First-principles data

Compound  Symmetry  System  Functional  Result  experiment
TaCuRb2S4  Fddd  -  r²SCAN  mass density 3.97 g cm⁻³; energy relative to competing phases 6 meV atom⁻¹; cohesive energy per atom 4.42 eV per atom  -
UB  Amm2  -  r²SCAN  V/N 13.3 Å^3/atom  -
Bi6Ca3Te2Cl8  C2/m  -  HSE06  theoretical band-gap energy 1.53 eV  -
Ru3YB2  P6/mmm  spin-paired calculation  r²SCAN  bulk modulus B 236 GPa  -
Be2NiB2  P4/mbm  -  PBE  net magnetization 0.00 μB/atom  -
Ba2HfO4  I4/mmm  -  HSE06  V/N 16.7 Å^3/atom  -
HfK2I6  C2/m  -  r2SCAN+rVV10  V/N 40.7 Å^3/atom  -
Cr2CuNaS4  Ima2  -  r²SCAN  enthalpy of formation -0.97 eV per atom  -
Al3Co2La  P6/mmm  -  r²SCAN  enthalpy of formation -0.35 eV per atom  -
VSBr  Pmmn  -  r²SCAN  mass density 3.81 g cm⁻³; cohesive energy per atom 4.15 eV per atom  -
BiAcRa2O6  R-3  -  PBEsol  enthalpy of formation -2.35 eV per atom  -
Al2MgGe2  P-3m1  -  r²SCAN  mass density 3.78 g cm⁻³; cohesive energy per atom 3.46 eV per atom; electronic density of states at the Fermi level N(EF) 0.091 per eV per atom  -
TcF4  Cmce  -  HSE06  theoretical band-gap energy 3.26 eV  -
Cr2LuNaO8  I-4m2  -  r²SCAN  enthalpy of formation -2.37 eV per atom  -
W2TaC3  P63/mmc  -  r²SCAN  net magnetization 0.00 μB/atom  -
Al2CoO4 spinel  -  double counting: fixed, kelvin: 600  PBEsol+DMFT at 600 K with a fixed double counting, paramagnetic  DMFT spectral gap in the paramagnetic state 4.7 eV; maximum persistent local magnetic moment along one axis in the paramagnetic state (DMFT) 2.8 μB; largest unscreened (instantaneous) local moment along one axis within DMFT 2.84 μB  Al2CoO4 (Fd-3m): band gap = 3.9 eV (powder, nanostructure, diffuse reflectance)
Mn3Sc2Ge  Ama2  -  r²SCAN  net magnetization 0.00 μB/atom  -
AuRbBr3  C2/m  -  r2SCAN+rVV10  mass density 5.33 g cm⁻³; cohesive energy per atom 2.76 eV per atom  -
Mn4ScTh  Cmc21  -  r²SCAN  shear modulus 52 GPa; Young's modulus 121 GPa  -
AuTlO  I-4m2  -  HSE06  theoretical smallest valence-to-conduction band separation at the same k-point 1.52 eV  -
Lu3CsO5  Pnma  -  r2SCANh  V/N 16.5 Å^3/atom  -
Sc2SeS2  Immm  -  r²SCAN  V/N 22.8 Å^3/atom  -
TaBaSe3  P63/mmc  -  HSEsol  V/N 25.6 Å^3/atom  -
FeZrP  Pnma  -  r²SCAN  maximum local moment m_max 2.31 μB; magnetisation μ0M 0.00 T; abs(P(EF)) 0.0 %; ferromagnetic stabilization energy relative to the lowest competing magnetic order -73 meV per magnetic atom  -